First-principles data

We ran rSCAN on NaSbTe2 (R-3m) and found that its volume is 31.8 Å³ per atom. We ran HSE06 on MgCdVO4 (Cm) and found that its largest spin moment on one atom is 0.844 μB. We ran PBEsol on LuSc2InGaN5 (Imm2) and found that its mean electron effective mass is 0.72 electron masses. When LaAgO3 (Ama2) (on the lattice of LaCuO3) is calculated with revPBE0, the lowest optical phonon at the zone centre (negative if imaginary) is 108.1 cm⁻¹. When gallium monosulfide (GaS) (R-3m) is calculated with r2SCAN+rVV10, the computed band gap is 1.93 eV. Experiment gives GaS (3-layer polytype, R-3m) a band gap of 2.55 eV (film, room-temperature photoluminescence). When Bi3AsSe6 (R3m) (+2% biaxial strain in the (0001) plane) is calculated with SevenNet-0+D3(BJ) (machine-learned potential), the volume is 27.3 Å³ per atom. When ZrV2S4Se2 (P-3m1) (-1.5% (0001) biaxial strain) is calculated with rVV10, the strain normal to the (0001) plane is 1.041 %. When Ca2CN2I2 (C2/m) is calculated with vdW-DF-C09 (remark: without LO-TO splitting), the highest zone-center phonon frequency is 2010 cm⁻¹. We ran PET-OMat-S (machine-learned potential) on Ge5SiN8 (F-43m) (+1.5% (111) biaxial strain) and found that its energy relative to the unstrained cell is 7.579 meV/atom and its mean in-plane stress, positive in tension is 7.986 GPa. We ran DD-r2SCANH on BaAg2Se2 (P-3m1) and found that its computed smallest direct gap is 1.896 eV. We ran HSE06 on SrZn2O3 (Immm) (-4.5% biaxial strain in the (001) plane) and found that its computed band gap is 2.83 eV. We ran MACE-MPA-0 (machine-learned potential) on IrCu2Ga (P4/mmm) (remark: without LO-TO splitting) and found that its highest zone-center phonon frequency is 202 cm⁻¹. We ran PBEsol on TaZrWSi6 (Fmm2) and found that its formation energy is -0.46 eV per atom. When Pb4SnSe2Te3 (R3m) is calculated with PET-OMAD-S (machine-learned potential), the formation energy is -0.41 eV per atom. We ran OFR2 on KRhTe2 (P-3m1) and found that its formation energy is -0.69 eV per atom. We ran PET-OMat-S (machine-learned potential) on LuPtGe3 (I4mm) and found that its elastic constant C11 is 127.9 GPa, its elastic constant C12 is 87.10 GPa, its elastic constant C13 is 79.63 GPa, its elastic constant C33 is 150.7 GPa and its elastic constant C44 is -21.19 GPa.